Computed values

Mg₂SiGeSb₄ (space group I-4, No. 82) / TM / V/N: 30.2 Å³ per atom
Sc3AlGeO8 (space group Cm) / PBEsol / E_form: -2.97 eV per atom
CsNO2 (space group Amm2) / vdW-DF3-opt2 / V/N: 19.8 Å³ per atom
TlCs₄Br₅ (space group I4, No. 79), biaxial ε∥ = +0.5%, (001) plane / PBEsol / V/N: 44.7 Å³ per atom
RbHgInBr6 (space group P312) / r2SCAN / V/N: 37.4 Å³ per atom
CdSbP (space group C2, No. 5), [100] axis strained uniaxially by +1.5% / LAK / calculated min. direct gap: 1.297 eV
HfAgPO₅ (space group C2/c, No. 15) / r2SCAN (remark: without LO-TO splitting) / highest optical phonon frequency at Γ: 1078 cm-1
SnGeSi (space group P3m1), -2% biaxial strain in the (0001) plane / revTPSS / DOS near EF (about ±0.2 eV): 0.064 states/eV per atom
Zr₂InScC₄ (space group Cmmm, No. 65) / MACE-MPA-0 (machine-learned potential) / Voigt–Reuss–Hill shear modulus: 72.61 GPa / VRH Young's modulus: 188.6 GPa / Poisson's ratio (Voigt–Reuss–Hill average): 0.298 / longitudinal acoustic velocity (polycrystalline average): 6.449 km/s / polycrystalline shear wave velocity: 3.457 km/s / elastic Debye temperature θD: 484.7 K
Cs2NaZnF6 (space group Fm-3m), at 4 GPa / vdW-DF-C09 / softest optical mode frequency at q = 0 (negative if unstable): 91.80 cm-1
GaPtTa (space group P6₃/mmc, No. 194) / r2SCAN / E_form: -0.56 eV per atom
ZrSi2-type hafnium digermanide / HISS / DOS near EF (about ±0.2 eV): 0.246 states/eV per atom
TiGeO₄ (space group I-4m2, No. 119) / GW (G0W0 from PBE) / calculated min. direct gap: 4.485 eV
GaInAg₂SeTe₃ (space group P1, No. 1) / HSEsol / bulk modulus B0: 50 GPa
SnNiCdSe₄ (space group I-4, No. 82) / LDA (remark: not the ground state) / net magnetic moment μ: 0.26 μB per atom
C40 CrSi2 (space group P6222), at 10 GPa / evGW@r2SCAN / calculated min. direct gap: 0.902 eV [experiment: CrSi2 (P6222) at ambient pressure: smallest direct gap = 0.67 eV (optical absorption)]
CdZnCsBO₃Cl₂ (space group R3, No. 146) / PBEsol / harmonic mean of the directional hole effective masses: 2.347 m0 / Voigt–Reuss–Hill shear modulus: 10.57 GPa / VRH Young's modulus: 28.37 GPa / highest phonon frequency at q = 0 for the cell used in the calculation: 1231 cm-1 / mixing enthalpy with respect to R32 CsZn₂BO₃Cl₂ and R32 CsCd₂BO₃Cl₂: -1.233 meV per atom / Poisson's ratio (Voigt–Reuss–Hill average): 0.342
Nb₃ZrS₈ (space group P-3m1, No. 164) / r2SCAN / DOS near EF (about ±0.4 eV): 0.499 states/eV per atom
t-hafnium dioxide, biaxial ε∥ = +2.4%, (100) plane / r2SCAN (remark: without LO-TO splitting) / highest optical phonon frequency at Γ: 672 cm-1 [experiment: unstrained HfO2 (P21/c): highest zone-centre phonon = 773 cm⁻¹ (Raman scattering)]
CdCuAgSiSe₄ (space group I-4, No. 82) / r2SCAN / softest optical mode frequency at q = 0 (negative if unstable): 34.93 cm-1
In6AlP5As2 (space group R3m) / PBEsol / bulk modulus B0: 66 GPa
CuRhTi (space group C2/c, No. 15), biaxial ε∥ = +3%, (010) plane / HSE06 / calculated band-gap energy: 0.00 eV
Y3Au2Ga (space group P4/mmm), +0.75% uniaxial strain along [100] / PBEsol / softest optical mode frequency at q = 0 (negative if unstable): 47.23 cm-1
AuAg4Sn (space group C2/m) / PBEsol / DOS near EF (about ±0.2 eV): 0.282 states/eV per atom
Zn₃BeTe₄ (space group P-43m, No. 215), biaxial ε∥ = +3%, (001) plane / HSE06 / calculated band-gap energy: 2.40 eV
AuCrHf₂C (space group P4/mmm, No. 123), at 4 GPa / r2SCAN / unit-cell parameter a: 4.473 Å / unit-cell parameter c: 3.792 Å / ρ_calc: 13.53 g/cm³ / average nearest-neighbor distance ⟨dNN⟩: 2.239 Å / average of the 2 shortest interatomic distances from the Hf site: 2.236 Å
SnNbS₂Se₂ (space group P-6m2, No. 187), at 1 GPa / LDA (remark: without LO-TO splitting) / highest optical phonon frequency at Γ: 369 cm-1
Mo₄TaTi (space group Cmmm, No. 65) / r2SCAN+SOC / E_form: -0.18 eV per atom
Al7P2As3Sb2 (space group R3m) / PBEsol / C33: 136.1 GPa / C44: 31.68 GPa / Poisson's ratio (Voigt–Reuss–Hill average): 0.272 / empirical Vickers hardness estimate: 5.563 GPa / longitudinal acoustic velocity (polycrystalline average): 5.730 km/s / polycrystalline shear wave velocity: 3.207 km/s
CuNiMg₂ (space group Fm-3m, No. 225) / revTPSS / V/N: 14.3 Å³ per atom
lutetium orthoniobate (space group F-43m, No. 216) / HSE06 / bulk modulus B0: 72 GPa
TiZrNa₂RbCsO₆ (space group Amm2, No. 38) / HSE06 / V/N: 16.5 Å³ per atom